Computed values

MACE-MPA-0 (machine-learned potential) predicts that Ba2AgSb (Fm-3m, no. 225) (-0.5% (110) biaxial strain) has a cell volume per atom of 37 A^3/atom.
PBEsol gives LiCaN (Pnma, no. 62) (-2% (001) biaxial strain) a wavenumber of the lowest-lying optical phonon at the Brillouin zone centre (negative if imaginary) of 120.7 cm⁻¹, a direction-averaged optical dielectric constant of 5.908 and a long-wavelength index of refraction (isotropic average) of 2.431.
PBEsol predicts that RuAl2 (I4/mmm, no. 139) ([100] axis strained uniaxially by +2%) has a cell volume per atom of 14 A^3/atom.
r²SCAN predicts that BiScAlN3 (P3m1, no. 156) (remark: doubtful: the gap is so narrow that the bands may be inverted) has a me* of 1.52 m_0.
PBE gives B2 TiCu a stiffness matrix element C12 of 112.3 GPa, a stiffness matrix element C44 of 67.45 GPa and a maximum local spin moment of 0.610 Bohr magnetons.
LDA predicts that 4H-SiC (P6_3mc, no. 186) has a ρ of 3.286 g/cm3, an average nearest-neighbor distance of 1.872 angstrom, a unit-cell edge length a of 3.058 angstrom, a cell length c of 10.01 angstrom and a shortest interatomic distance involving Si of 1.871 angstrom. In the lab, it shows a density of 3.21 g/cm³ (mixed 4H and 6H, ceramic, sintered with 1.5 wt% C added, about 0.6 wt% O in powder) and a = 3.08 Å (4H, may contain about 1 at% Al, X-ray diffraction).
PBE+D3 predicts that InAlPAs (P3m1) has a ΔHf of -0.4 eV atom⁻¹.
PBEsol gives NiFe (Pm-3m, no. 221) a DOS within ~0.2 eV of EF of 1.565 states/eV per atom, a spin polarisation near the Fermi level of -82.53 % and a maximum local spin moment of 2.683 Bohr magnetons. As measured, Fe0.5Ni0.5 (alloy, Fm-3m) has an ordered moment of 2.6 μB (for Fe, neutron diffraction and magnetometry).
PBEsol gives sarcopside-type Ni3P2O8 (P = 9 GPa) a distance from phosphorus to the furthest atom in its first coordination sphere of 1.600 angstrom and a volumetric strain of -6.764 %.
MACE-MPA-0+D3(BJ) (machine-learned potential) predicts that ordered InSe0.5S0.5 (P-3m1, no. 164) has a wavenumber of the lowest-lying optical phonon at the Brillouin zone centre (negative if imaginary) of 20.49 cm⁻¹.
LDA gives bulk Janus 3R-MoSSe a ΔHf of -0.9 eV atom⁻¹.
PBEsol predicts that Ca2CeWS6 (P4/mmm, no. 123) (remark: doubtful) has a net magnetization of 0.1 μB per atom.
PBEsol gives RbNaLi2O2 (Pmn2_1, no. 31) a distance from sodium to the furthest atom in its first coordination sphere of 2.509 angstrom.
HSE06@PBE predicts that a sheet of Sb2S3 (+0.8% uniaxial strain along a shortest lattice vector) has a theoretical band gap Eg of 1.2 eV.
HSE03 predicts that NiP2O6 (P-31m, no. 162) (remark: not the ground state) has a theoretical band gap Eg of 5.2 eV.
PW91 gives CoSe2 (Pa-3, no. 205) (in the unit cell of CoTe2) a DOS within ~0.4 eV of EF of 0.498 states/eV per atom, a spin polarisation near the Fermi level of 44.15 % and a maximum local spin moment of 1.057 Bohr magnetons.
HSE06@PBE gives Mg2Pb4S5Se (P3m1, no. 156) (in the unit cell of Mg2Cd4S5Se) a theoretical band gap Eg of 1.0 eV.
PBEsol predicts that Ga3P2N (Cmc2_1, no. 36) (+2.4% strain along [001], no Poisson relaxation) has a me* of 0.12 m_0.
PBE gives Mn2HgTe3 (I-4m2, no. 119) (without spin polarization) (remark: doubtful: it includes the strain energy of another functional's geometry) a total energy relative to the ferromagnetically initialized calculation of 1483 meV per Mn atom.
RPBE predicts that VMnO3 (R32, no. 155) has a net magnetization of 1.2 μB per atom.
PBE gives FeNiTi2O6 (R3, no. 146) ((0001) plane strained biaxially by +2%, remaining dimensions unchanged) a net magnetization of 0.6 μB per atom.
RPBE predicts that a 2D sheet of MoS2 (-1.2% in-plane biaxial strain) (remark: doubtful) has a hole conductivity effective mass (directional harmonic mean) of 0.600 m_0.
PBE+D3(BJ) gives Ag2Ga2SSe3 (P3m1, no. 156) a wavenumber of the lowest-lying optical phonon at the Brillouin zone centre (negative if imaginary) of -41.34 cm⁻¹.
PBE gives fcc Co a bulk elastic modulus of 204 GPa. Measurements on Co (Fm-3m) find a bulk modulus of 182 GPa (300 K).